DFT results

Crystal, Space group, Case, Theory, Remark, Result, experiment
monoclinic Rb4YBi(IO3)10, C2, -, r2SCANh, -, net magnetic moment μ 0.00 μB/atom, -
layered antiperovskite Li7O2Br3, I4/mmm, -, r²SCAN, -, net magnetic moment μ 0.00 μB/atom, -
Cd3BeS4, I-42m, -, r2SCAN+rVV10, -, formation energy -0.87 eV per atom, -
Zr5GeSb3, P63/mcm, (11-20) surface, r²SCAN, -, workfunction 3.87 eV, -
Gd2Pt2Cd, P4/mbm, (110) surface, r²SCAN, -, E_surf 1.27 J m⁻², -
tetragonal Cu2MgSiSe4, I-4, (121) surface, r2SCAN+rVV10, may be polar, E_surf 0.67 J m⁻², -
orthorhombic Y2Cu2Sn, Cmmm, -, r²SCAN, -, volume per atom 21.2 A^3/atom, -
Mo2NiAs, C2/m, -, r²SCAN, -, modulus of elasticity in shear 82 GPa; modulus of elasticity in tension 219 GPa, -
rhombohedral BiSbTe3, R3m, -, HSE, -, calculated bandgap energy 0.48 eV, -
orthorhombic barium metaniobate (BaNb2O6), Pbam, -, HSE, -, volume per atom 13.8 A^3/atom, BaNb2O6 (P21/c): volume 13.86 Å³/atom (diffraction)
orthorhombic SrNb8O14, Pbam, -, "r2SCAN, quasi-harmonic to first order", -, average linear CTE at 300 K (r2SCAN) 6.5 ppm/K; r²SCAN mean coefficient of linear thermal expansion (CLTE) between 300 and 1000 K 7.6 ppm/K; average Grüneisen parameter at 300 K (r2SCAN) 1.35; isochoric temperature derivative of pressure at 300 K from r2SCAN 3.53 MPa/K, -
Rb2NiO2, I4/mmm, start: r²SCAN, DFT (r2SCAN), -, r²SCAN bandgap before the G₀W₀ correction 2.04 eV, -